| crystal | space group | method | modulus of rigidity (G) [GPa] | Young's modulus [GPa] | experiment |
|---|---|---|---|---|---|
| Nb2SeS5 | P-1 | r²SCAN+rVV10 | 27 | 67 | - |
| RbNbO₂ | P6₃/mmc, hexagonal | r²SCAN | 92 | 228 | - |
| α-RhBi₂ | - | r²SCAN | 44 | 115 | - |
| TaPt₁₂Sn₃ | R3̄m, rhombohedral | r²SCAN | 74 | 201 | - |
| YFeO₃ (yttrium orthoferrite) | P6₃cm, hexagonal | r²SCAN+U | 76 | 198 | - |
| OsBeSi | Fdd2, orthorhombic | r²SCAN | 169 | 416 | - |
| K₂Zr₆O₆N₃ | P3̄1m, trigonal | r²SCAN | 65.8 | 166 | - |
| YRuSi | P4/nmm, tetragonal | r²SCAN | 65 | 163 | - |
| CsSc₄Zr₃N₈ | R3̄m, rhombohedral | r²SCAN | 112 | 278 | - |
| Y₂Si₂O₇ (yttrium disilicate) | Fd3̄m, cubic | r²SCAN | 143 | 360 | Y2Si2O7 (C2/m): shear modulus = 65 GPa; Y2Si2O7 (beta (type C), C2/m): Young's modulus = 188 GPa (ceramic, 300 K, nanoindentation) |
| KCu5Si3 | Cmcm | r²SCAN | 45 | 117 | - |
| Ba₄CaGe₂ | C2/c, monoclinic | PBEsol | 11 | 26 | - |
| ordered TiGe₀.₂₅Si₁.₇₅ | I2₁2₁2₁, orthorhombic | r²SCAN | 119 | 281 | - |
| PtGeS | Pca2₁, orthorhombic | r²SCAN | 86 | 217 | - |
| CsC₇Bi₃ | Pc, monoclinic | r²SCAN+rVV10 | 32 | 79 | - |
| ordered ZnSe₀.₇₅S₀.₂₅ | R3m, rhombohedral | r²SCAN | 31 | 81 | - |
| LiAlP₄ | P4₁, tetragonal | r²SCAN | 30 | 78 | - |
| Dy8Si8O27 | P2/m | r²SCAN | 62 | 164 | - |
| Pr₆Y₁₇Mg₄Pt₇ | P6₃mc, hexagonal | PBEsol | 21 | 56 | - |
| RbW₂O₆ | Pmma, orthorhombic | r²SCAN | 70 | 182 | - |
| RuO₂ (ruthenium dioxide) | Pnma, orthorhombic | r²SCAN+rVV10 | 55 | 142 | - |
| MgCdBe₂S₄ | C222₁, orthorhombic | r²SCAN | 24 | 65 | - |
| HfSn₃O₈ | P2, monoclinic | r²SCAN+rVV10 | 86 | 227 | - |
| YHgInS4 | Imma | r²SCAN | 20 | 56 | - |
| CaTi₄Sn₃O₁₂ | P1̄, triclinic | PBEsol | 35 | 86 | - |
| Rh₃Ge₂ | P3̄m1, trigonal | r²SCAN | 68 | 184 | - |
| LiCrGeO4 | P4122 | r²SCAN+U | 98 | 247 | - |
| Mn5Al8 | C2/m | r²SCAN | 80 | 189 | - |
| KHf₃TiN₅ | R3m, rhombohedral | r²SCAN | 111 | 276 | - |
| Heusler Ru2HfSn | Fm-3m | r²SCAN+rVV10 | 126 | 319 | - |
| MgO (magnesium oxide) | P6₃/mmc, hexagonal | r²SCAN | 125 | 300 | MgO (Fm-3m): shear modulus = 130 GPa, Young's modulus = 332 GPa (298 K, Irtran 5) |
| Hf₁₅SnGe₁₆ | Cm, monoclinic | r²SCAN | 50 | 133 | - |